Simulation summary

Q: What does MS2 give for CuGaSSe (space group Pmm2)?
A: The calculated minimum vertical band gap is 0.209 eV.
Experimentally, CuGaSSe (I-42d) has a band gap of 2.08 eV (experimental value quoted from Samanta).

Q: What does PBE+U give for Ni2Sb3O7 (space group Cmc21)?
A: The volume per atom is 13.4 A^3/atom.

Q: What does PET-OMat-S (machine-learned potential) give for Sc3InN4 (space group C2/m) (under 6 GPa)?
A: The volume per atom is 11.5 A^3/atom.

Q: What does WC give for TiNiAl2 (space group I4/mmm)?
A: The mean density of states in a window of roughly ±0.2 eV centred on E_F is 1.059 states/eV per atom, the Fermi velocity averaged over the Fermi surface is 2.202 10⁵ m/s, the near-E_F spin polarization is 8.69 % and the largest local magnetic moment (spin contribution) is 0.562 μ_B.

Task: estimate the B3LYP result for La2YLuO6 (space group P3m1) (-3% biaxial strain in the (0001) plane, other dimensions held).
Answer: calculated minimum vertical band gap 5.544 eV

Q: What does DFT-PBEsol give for Ge2Si (space group I4/mmm) (remark: doubtful: it includes the strain energy of another functional's geometry)?
A: The ΔH_f is 0.35 eV atom⁻¹.

Q: What does WC give for MgO (uniaxial [111] strain of +3%)?
A: The average electron effective mass is 0.34 m_0.

Q: What does DFT-PBEsol give for InGaAsSb (space group Pmm2) (biaxial ε_∥ = -1.5%, (001) plane)?
A: The longest As bond length in the first coordination shell is 2.634 angstrom and the relative change in the (001) interplanar spacing is 1.491 %.

Task: estimate the PBE+D3(BJ) result for AuCuSn8 (space group C222) (uniaxial [010] strain of +0.5%).
Answer: volume per atom 25.0 A^3/atom

Task: estimate the PBE0@PBE result for Ta2O5 (space group I4/mmm).
Answer: calculated minimum vertical band gap 4.128 eV
As measured, Ta2O5 (Amm2) has a band gap of 4.0 eV (powder, diffuse reflectance).

Task: estimate the DFT-PBEsol result for InAlAsSb (space group Pmm2) (under 2 GPa).
Answer: mean density of states in a window of roughly ±0.2 eV centred on E_F 0.386 states/eV per atom

Q: What does DFT (LDA) give for Li2N2S3O3 (space group C2) (+2% uniaxial strain along [100])?
A: The E(ε) − E(0) is 0.992 meV per atom and the axial stress under uniaxial loading (tensile positive) is 1.235 GPa.

Task: estimate the PBE0 result for TiGeSi2O8 (space group P3m1) (on the lattice of SnGeSi2O8).
Answer: calculated bandgap energy 6.71 eV

Task: estimate the hybrid DFT (HSE06) result for Al3PAs2 (space group P3m1) (biaxial ε_∥ = -2.4%, (0001) plane).
Answer: calculated minimum vertical band gap 3.174 eV

Q: What does revPBE give for CrN (space group I4/mmm) (remark: doubtful)?
A: The mean density of states in a window of roughly ±0.4 eV centred on E_F is 0.362 states/eV per atom.

Task: estimate the DFT-PBEsol result for ferroelectric CsH2PO4.
Answer: lattice constant a 4.874 angstrom, b lattice parameter 6.265 angstrom, unit cell dimension c 7.824 angstrom, calculated density 3.307 g cm⁻³, mean nearest-neighbour (NN) spacing 1.460 angstrom and interaxial angle β in the conventional cell 104.9 degrees
Measurements on it find a = 7.904, b = 6.316, c = 4.895 Å (on the paper's own axes). Measurements on CsH2PO4 (P21/m) find a density of 3.304 g/cm³ (298 K).